Calculated properties

1. SnGe (#58): DFT (r2SCAN) V/N 28.8 Å³ per atom
2. Nb2OTe2 (P4/mmm): r2SCAN+rVV10 V/N 28.4 Å³ per atom
3. CoGaGeO5 (#14): r2SCAN+U V/N 10.1 Å³ per atom
4. HfOS (P213): DFT (r2SCAN) V/N 15.3 Å³ per atom
5. Co2RuSb4 (#139): r2SCAN+rVV10 V/N 18.8 Å³ per atom
6. MnRhZrO5 (#14): r2SCAN+U V/N 10.8 Å³ per atom
7. La2Fe3Ga14 (#107): DFT (r2SCAN) V/N 18.1 Å³ per atom
8. Cs2Ba3Bi4 (#62): r2SCAN+rVV10 V/N 45.0 Å³ per atom
9. NbMn2 (P63/mmc): DFT-PBEsol V/N 12.7 Å³ per atom
10. Sr2Sn (#62): DFT (r2SCAN) V/N 38.3 Å³ per atom [measured: volume 37.95 Å³/atom (diffraction)]
11. LiGaTe2 (P41212): DFT (r2SCAN) V/N 31.4 Å³ per atom
12. SrCaAu2As2 (#187): r2SCAN+rVV10 V/N 23.1 Å³ per atom
13. NiTeO4 (#30): PBE0 V/N 10.8 Å³ per atom
14. NiCu4P2 (#87): r2SCAN+rVV10 V/N 13.1 Å³ per atom
15. CoTi2O4 (I41/a): r2SCAN+U V/N 11.2 Å³ per atom
16. Ti3NbP5 (P21/m): r2SCAN+rVV10 V/N 15.7 Å³ per atom